Simulation summary

When Co3 Hf2 Ni1 Si4 [P-4m2] is calculated with PET-OMat-S (machine-learned potential), the shear modulus (Hill average) is 89.46 GPa, the Young's modulus (Hill average) is 230.6 GPa, the elastic constant C11 is 272.0 GPa, the elastic constant C12 is 130.6 GPa, the elastic constant C13 is 135.2 GPa and the elastic constant C33 is 291.6 GPa.
When Be1 F4 Na2 [I-42m] is calculated with DFT (PBEsol), the volume is 12.8 Å³/atom. As measured, Be1 F4 Na2 (P21/c) has a volume of 12.51 Å³/atom (diffraction).